First-principles data

| Compound | Space group | Theory | Result | expt. |
|---|---|---|---|---|
| SnTiHfPbO₆ | R3m, No. 160 | Meep, on r²SCAN with the gap of HSE06 | flat-lens zone efficiency at λ = 532 nm 59 % | - |
| Th₄Ga₃Pd₁₁La₂O₁₀ | Cmce, No. 64 | r²SCAN | formation energy -2.3 eV per atom | - |
| ordered Na₁.₅Li₀.₅PdC₄ | Pm, No. 6 | HSE | calculated E_gap 2.5 eV | - |
| SrB₂O₄ | P2₁/c, No. 14 | r²SCAN | volume 12 Å³ per atom | SrB2O4 (Pbcn): volume = 12.26 Å³/atom (293 K, diffraction) |
| Nb₃TiHf₂O₉N₃ | P2₁, No. 4 | HSE | clamped-ion dielectric permittivity ε(∞) 6.30; lowest optical phonon frequency ω_opt(Γ) 66 1/cm; highest zone-centre vibrational frequency including the LO shift 834 1/cm | - |
| ZnSc₂B₆ | Pbam, No. 55 | r²SCAN | rigidity modulus 157 GPa; elastic modulus 370 GPa | - |
| ordered LuInTe₁.₆Se₀.₄ | R3̄m, No. 166 | r²SCAN | formation energy -1.1 eV per atom | - |
| MnSr₈Ge(101̄4) surface | R3m, No. 160 | r²SCAN | γ_surf 0.5 J m⁻² | - |
| YBiSb2O8 | P2/c | HSE | calculated E_gap 4.1 eV | - |
| Mg3TiNi8Ga3Ge | Pm-3m | a learned potential, quasi-harmonic to first order, on a structure that the potential relaxed and DFT didn't | direction-averaged linear CTE at room temperature (MLIP) 15.7 ppm/K; mean linear thermal expansion coefficient from 300 to 1000 K predicted by a machine-learning potential 16.5 ppm/K; MLIP-predicted mode-averaged Gruneisen parameter at room temperature 2.11; MLIP-predicted isochoric thermal pressure coefficient at room temperature 6.41 MPa/K; linear thermal expansion coefficient along the a axis at room temperature from a machine-learning potential 15.7 ppm/K; linear thermal expansivity parallel to b at room temperature (machine-learned force field) 15.7 ppm/K | - |
| PtTe2 | P-3m1 | r²SCAN+D4, from the Fermi surface | mean intraband plasma frequency 3.99 eV | plasma energy = 3.43 eV (in the basal plane, at 10 K, from infrared reflectivity, on a single crystal) |
| TaO₅As | C2, No. 5 | r²SCAN | largest squared coupling factor of the longitudinal thickness mode 43.8 %; maximum longitudinal piezoelectric coefficient d_33 29.4 pC/N; highest longitudinal piezoelectric stress constant 4.62 C m⁻²; maximum effective transverse piezoelectric coefficient e31,f 1.58 C m⁻²; highest longitudinal piezoelectric g constant 98.6 mV m/N; maximum energy harvesting figure of merit e31,f²/ε 14.4 GPa | - |